First-principles data

Q: What does AM05 give for Tl in P63/mmc?
A: The isotropic shear modulus is 6.89 GPa, the E (polycrystalline average) is 19.3 GPa, the ν_iso is 0.403, the elastic stiffness c11 is 39.4 GPa, the elastic stiffness c12 is 30.7 GPa and the elastic stiffness c13 is 25.9 GPa.
Measurements on it find a shear modulus of 2.8 GPa (hexagonal), a Young's modulus of 8.27 GPa, a Poisson's ratio of 0.45 (α-Tl, hcp), a C11 of 41.9 GPa (hexagonal, single crystal, 298 K), a C12 of 36.6 GPa (hexagonal, single crystal, 298 K) and a C13 of 29.9 GPa (α-Tl, hcp).

Task: estimate the r2SCAN+D4 result for Th2Se5 in Pbcn.
Answer: cell volume per atom 24.4 Å3/atom
Experimentally, it has a volume of 24.07 Å³/atom (diffraction).

Q: What does SCAN give for h-terbium indate?
A: The length of lattice vector a is 6.289 Å and the c lattice constant is 12.245 Å.
In experiments on it, a = 6.319, c = 12.295 Å (hexagonal YMnO3 type).

Task: estimate the BEEF-vdW result for calciotantite (CaTa4O11).
Answer: heat of formation -2.95 eV atom⁻¹

Task: estimate the BLYP result for hexagonal pentatitanium trisilicide.
Answer: spin magnetic moment μS on the titanium atom 0.00 μ_B

Q: What does AM05 give for delafossite palladium cobaltate in R-3m?
A: The isotropic shear modulus is 91.0 GPa, the E (polycrystalline average) is 241 GPa, the ν_iso is 0.324, the elastic stiffness c11 is 334 GPa, the elastic stiffness c12 is 134 GPa and the elastic stiffness c13 is 153 GPa.

Task: estimate the BEEF-vdW result for rock salt calcium telluride.
Answer: isotropic shear modulus 23.0 GPa, E (polycrystalline average) 56.5 GPa, ν_iso 0.229, elastic stiffness c11 75.8 GPa, elastic stiffness c12 14.2 GPa and elastic stiffness c13 14.2 GPa

Q: What does GGA-PBEsol give for RbFeMo2O8 (rubidium iron molybdate) in P-3m1?
A: The highest zone-center phonon frequency with LO-TO splitting is 951 cm⁻¹.

Q: What does GGA-PBE give for β-thorium disilicide?
A: The cell volume per atom is 20.5 Å3/atom.
When ThSi2 (P6/mmm) is measured, the volume is 20.38 Å³/atom (diffraction).

Q: What does revPBE give for rock salt magnesia?
A: The compression modulus is 141 GPa.
In experiments on MgO (Fm-3m), the bulk modulus is 163 GPa (periclase).

Task: estimate the r2SCAN+rVV10 result for Ag2WO4 (silver tungsten oxide) in Pnn2 (remark: without LO-TO splitting).
Answer: highest-frequency Γ mode without LO–TO splitting 890 cm⁻¹
Measurements on Ag2WO4 (Fd-3m) find a highest zone-centre phonon of 912 cm⁻¹ (powder, micro-Raman).

Q: What does HSE06 give for YbTe in Fm-3m?
A: The zone-centre transverse optical phonon frequency is 103 cm⁻¹.
When it is measured, the zone-centre TO phonon is 98 cm⁻¹ (IR).

Q: What does PET-OMat (a learned potential that was trained on PBE), at its own relaxed structure and not DFT's give for GdC2 (gadolinium dicarbide) in I4/mmm?
A: The cell volume per atom is 14.6 Å3/atom.

Task: estimate the optB88-vdW result for antifluorite lithium selenide.
Answer: cell volume per atom 17.9 Å3/atom
Measurements on it find a volume of 18.05 Å³/atom (diffraction).

Task: estimate the RPBE result for U3Si (triuranium silicide) in I4/mcm.
Answer: heat of formation -0.26 eV atom⁻¹
Experiment gives it a formation enthalpy of -22 kcal/mol (298 K).

Q: What does r2SCANh give for zinc blende gallium(III) arsenide in F-43m (on the r2SCAN structure)?
A: The theoretical smallest direct band-gap energy Eg,dir is 1.44 eV.
As measured, it has a band gap of 1.43 eV (bulk).

Q: What does vdW-DF2 give for beta-HfB2O5?
A: The cell volume per atom is 9.0 Å3/atom.

Q: What does rVV10 give for cubic Laves phase ZrCr2?
A: The elastic stiffness c33 is 252 GPa, the elastic stiffness c44 is 60.4 GPa and the elastic stiffness c66 is 60.4 GPa.

Task: estimate the r²SCAN result for distorted-rutile niobium dioxide in I4_1/a.
Answer: Debye characteristic temperature 576 K
Experimentally, it has a Debye temperature of 591 K (single crystal, 295 K, from elastic constants, ultrasonic pulse transit times).

Task: estimate the OFR2 result for iridarsenite (IrAs2) in P21/c.
Answer: length of lattice vector a 6.070 Å, b-axis length 6.079 Å, c lattice constant 6.172 Å and beta 112.97 °
Experiment gives it a = 6.055, b = 6.072, c = 6.159 Å (powder, on the paper's own axes).

Q: What does GGA-PBEsol give for cubic aluminium phosphide?
A: The isotropic shear modulus is 45.7 GPa, the E (polycrystalline average) is 117 GPa, the ν_iso is 0.276, the elastic stiffness c11 is 128 GPa, the elastic stiffness c12 is 66.2 GPa and the elastic stiffness c13 is 66.2 GPa.

Task: estimate the r2SCAN+rVV10 result for NiPS3 (nickel thiophosphate) in C2/m (remark: in its own antiferromagnetic order).
Answer: net spin moment 0.00 μ_B/atom

Task: estimate the vdW-DF2 result for tetragonal BiOCl in P4/nmm.
Answer: cell volume per atom 20.8 Å3/atom
In the lab, it shows a volume of 18.59 Å³/atom (diffraction).

Q: What does r2SCAN+D4 give for andradite (Ca3Fe2Si3O12)?
A: The isotropic shear modulus is 88.3 GPa, the E (polycrystalline average) is 223 GPa, the ν_iso is 0.263, the elastic stiffness c11 is 287 GPa, the elastic stiffness c12 is 92.2 GPa and the elastic stiffness c13 is 92.2 GPa.
Experiment gives it a shear modulus of 90 GPa (andradite garnet), a C11 of 289 GPa (andradite, garnet, single crystal, 298 K, 96 mol% andradite) and a C12 of 92 GPa (andradite, garnet, single crystal, 298 K, 96 mol% andradite).

Q: What does vdW-DF-cx give for Pb3Bi2S6 in Cmcm?
A: The isotropic shear modulus is 20.3 GPa, the E (polycrystalline average) is 54.4 GPa, the ν_iso is 0.338, the elastic stiffness c11 is 97.3 GPa, the elastic stiffness c12 is 43.8 GPa and the elastic stiffness c13 is 34.1 GPa.

Q: What does HSE06 give for Ba2InSbSe5 in Cmc2_1?
A: The cell volume per atom is 30.5 Å3/atom.
As measured, it has a volume of 29.56 Å³/atom (153 K, diffraction).

Q: What does vdW-DF3-opt2 give for LiGaO2 (lithium gallium oxide) in Pna2_1?
A: The compression modulus is 91 GPa.

Q: What does HSE06+D3 give for Ni2P (dinickel phosphide) in P-62m?
A: The heat of formation is -0.66 eV atom⁻¹.
Measurements on it find a formation enthalpy of -44 kcal/mol (298 K).

Task: estimate the r²SCAN result for Ru2Ge3 in P-4c2.
Answer: length of lattice vector a 5.748 Å and c lattice constant 9.303 Å
In the lab, Ru2Ge3 (P-4c2) shows a = 5.709 Å (tetragonal Ru2Si3 type, x-ray diffraction).

Q: What does r2SCAN0 give for rock salt barium monoxide?
A: The theoretical smallest direct band-gap energy Eg,dir is 4.23 eV.
Experimentally, it has a smallest direct gap of 3.98 eV (NaCl type, single crystal, 2 K, direct gap at X point).

Task: estimate the optB86b-vdW result for BiCuOSe in P4/nmm.
Answer: longitudinal sound speed cl 3.81 km s⁻¹, shear-wave speed 1.95 km s⁻¹ and Debye characteristic temperature 249 K
When it is measured, the longitudinal speed of sound is 3.29 km/s (polycrystal, 295 K, ultrasonic pulse-echo), the transverse speed of sound is 1900 m/s and the Debye temperature is 243 K (298 K, from elastic constants).

Task: estimate the B3LYP result for SmBiW2O9 in Pnma.
Answer: length of lattice vector a 32.879 Å, b-axis length 5.742 Å and c lattice constant 4.044 Å
As measured, it has a = 32.38, b = 5.664, c = 3.996 Å (293 K, diffraction, on the paper's own axes).